* WSSe (P-3m1, trigonal): r2SCAN+rVV10 calculated direct band gap 1.838 eV [experiment: WSSe (alloy, P63/mmc): optical gap = 1.77 eV (1 layer, micro-photoluminescence peak)]
* Sr2HfZrO6 (I4/m, tetragonal), (100)-oriented surface, 11.5 Å film: PW91 calculated direct band gap 3.877 eV
* BeCdSSe (R3m, rhombohedral), (11-20)-oriented surface, 5.8 Å film: DFT (PBE) calculated direct band gap 2.301 eV
* KNa2AuO2 (Pnnm, orthorhombic), (001)-oriented surface, 5.9 Å film: HSE06@PBE calculated direct band gap 2.315 eV
* YPO4, (100) thin film, about 10 Å thick: DFT (PBEsol) calculated direct band gap 5.161 eV
* Bi2O2Se (I4/mmm, tetragonal), (101)-oriented surface, 3.7 Å film: HSE06@PBE calculated direct band gap 2.652 eV
* Sc2AlInN4 (Cm, monoclinic), (010)-oriented surface, 7.8 Å film: BLYP calculated direct band gap 0.506 eV
* GaNbC2 (P63mc), (10-10) surface, 14.9 Å film: DFT (PBEsol) calculated direct band gap 0.382 eV